* Rb3Nb2AsSe11 (space group Cc): HSEsol theoretical smallest direct band-gap energy E<sub>g</sub>,dir 2.03 eV
* CuSe<sub>3</sub>Br (space group Pmna, No. 53): RPBE (remark: it relaxed far from the starting structure) theoretical smallest direct band-gap energy E<sub>g</sub>,dir 1.21 eV
* WAg<sub>2</sub>O<sub>4</sub> (space group Pnn2, No. 34): r2SCAN theoretical smallest direct band-gap energy E<sub>g</sub>,dir 2.04 eV [lab value: optical gap 3.22 eV (at an unstated temperature, on a commercial sample)]
* SnGeS3 (space group P21/c): rev-vdW-DF2 theoretical smallest direct band-gap energy E<sub>g</sub>,dir 1.53 eV [lab value: band gap 2.23 eV]
* V<sub>4</sub>Ag<sub>11</sub>KO<sub>16</sub> (space group Pbca, No. 61), based on the r2SCAN crystal structure: G0W0@r2SCAN theoretical smallest direct band-gap energy E<sub>g</sub>,dir 2.12 eV
* Bi<sub>3</sub>O<sub>4</sub>Cl (space group C2/c, No. 15): r2SCANh theoretical smallest direct band-gap energy E<sub>g</sub>,dir 3.75 eV
* Sn<sub>2</sub>RbBr<sub>5</sub> (space group I4/mcm, No. 140): HSE06 theoretical smallest direct band-gap energy E<sub>g</sub>,dir 3.33 eV [lab value: optical gap 3.2 eV (powder, optical spectroscopy)]
* CdNa<sub>2</sub>Ge<sub>2</sub>S<sub>6</sub> (space group Cc, No. 9), based on the r2SCAN crystal structure: PBE0 theoretical smallest direct band-gap energy E<sub>g</sub>,dir 4.12 eV
* InBr (space group Cmcm, No. 63): HSE06 theoretical smallest direct band-gap energy E<sub>g</sub>,dir 2.01 eV [lab value: smallest direct gap 2.33 eV (2 K, polarised reflection)]
* chiolite (Al<sub>3</sub>Na<sub>5</sub>F<sub>14</sub>): HSE06 theoretical smallest direct band-gap energy E<sub>g</sub>,dir 8.99 eV
* double perovskite WCoBa<sub>2</sub>O<sub>6</sub>: BLYP theoretical smallest direct band-gap energy E<sub>g</sub>,dir 0.54 eV
* Rb<sub>2</sub>In<sub>2</sub>Te<sub>6</sub>O<sub>16</sub> (space group P-1, No. 2): r2SCANh theoretical smallest direct band-gap energy E<sub>g</sub>,dir 4.37 eV
* HgYCsSe<sub>3</sub> (space group Cmcm, No. 63): PBE theoretical smallest direct band-gap energy E<sub>g</sub>,dir 1.40 eV [lab value: band gap 2.54 eV (single crystal, (001) face, single-crystal optical absorption)]
* Ga<sub>3</sub>Ce<sub>3</sub>Ge<sub>2</sub>O<sub>10</sub>S<sub>3</sub> (space group P-62c, No. 190), based on the r2SCAN crystal structure: B3LYP theoretical smallest direct band-gap energy E<sub>g</sub>,dir 3.30 eV
* orthorhombic Pd(IO3)2 (space group Pbca), lattice parameters and atomic positions from r2SCAN+rVV10: G0W0@HSE06 theoretical smallest direct band-gap energy E<sub>g</sub>,dir 3.72 eV
* β-Ga<sub>2</sub>Se<sub>3</sub>, based on the r2SCAN crystal structure: QSGW with the vertex theoretical smallest direct band-gap energy E<sub>g</sub>,dir 2.63 eV [lab value: band gap 1.98 eV (β, 300 K, electrical)]